DFT results

[r2SCAN] Ba₄Pt₂ZnCuSb₄ in #44, uniaxial [001] strain of -1% (remark: without LO-TO splitting): highest-frequency Γ mode without LO–TO splitting = 187 cm-1
[PBEsol] orthorhombic MgSiN₂, biaxially strained by +1.6% in the (001) plane (remark: without LO-TO splitting): highest-frequency Γ mode without LO–TO splitting = 936 cm-1 [experimental value: unstrained MgSiN2 (wurtzite-derived orthorhombic, Pna21): highest zone-centre phonon 1026 cm⁻¹ (powder, Raman)]
[BEEF-vdW] palladium silver oxide (PdAgO₂) in #47, (001) biaxial strain, ε∥ = +2%, ε⊥ = 0 (remark: without LO-TO splitting): highest-frequency Γ mode without LO–TO splitting = 485 cm-1
[r2SCAN] HfSeH2 in R3m, -0.75% biaxial strain in the (0001) plane (remark: without LO-TO splitting): highest-frequency Γ mode without LO–TO splitting = 1431 cm-1
[MACE-MPA-0 (machine-learned potential)] Hf2AlB6 in P6/mmm (remark: without LO-TO splitting): highest-frequency Γ mode without LO–TO splitting = 683 cm-1
[PET-OMat-S (machine-learned potential)] calcium magnesium platinum germanide (CaMgPtGe₂) in #119 (remark: without LO-TO splitting): highest-frequency Γ mode without LO–TO splitting = 285 cm-1
[PBEsol] Cs₂H₂S in #15 (remark: without LO-TO splitting): highest-frequency Γ mode without LO–TO splitting = 4043 cm-1
[PBEsol] cesium cadmium hydride (Cs₂CdH₄) in #139 (remark: without LO-TO splitting): highest-frequency Γ mode without LO–TO splitting = 1060 cm-1
[PBEsol] Ti-Rh-Cu compound TiRhCu in #15 (remark: without LO-TO splitting): highest-frequency Γ mode without LO–TO splitting = 288 cm-1
[PET-OMat-S (machine-learned potential)] Zn5S3Te2 in C2, +3% uniaxial strain along [010], other dimensions held (remark: without LO-TO splitting): highest-frequency Γ mode without LO–TO splitting = 276 cm-1
[LDA] NS₂ in #204 (remark: without LO-TO splitting): highest-frequency Γ mode without LO–TO splitting = 1265 cm-1
[PBEsol] low cristobalite (SiO₂), biaxially strained by +2% in the (110) plane (remark: without LO-TO splitting): highest-frequency Γ mode without LO–TO splitting = 1189 cm-1 [experimental value: unstrained SiO2 (P41212): highest zone-centre phonon 1196 cm⁻¹ (powder, infrared spectroscopy)]
[PET-OMat-S (machine-learned potential)] gallium bismuth sulfide (GaBiS₂) in #13 (remark: without LO-TO splitting): highest-frequency Γ mode without LO–TO splitting = 337 cm-1
[r2SCAN] Pd-Hg-Cu compound Pd₂HgCu₃ in #123 (remark: without LO-TO splitting): highest-frequency Γ mode without LO–TO splitting = 205 cm-1
[PET-OMat-S (machine-learned potential)] barium hafnium vanadium oxide (BaHfV₂O₈) in #164 (remark: without LO-TO splitting): highest-frequency Γ mode without LO–TO splitting = 951 cm-1
[MACE-MPA-0 (machine-learned potential)] InTe in Fm-3m, -2.4% biaxial strain in the (111) plane (remark: without LO-TO splitting): highest-frequency Γ mode without LO–TO splitting = 76 cm-1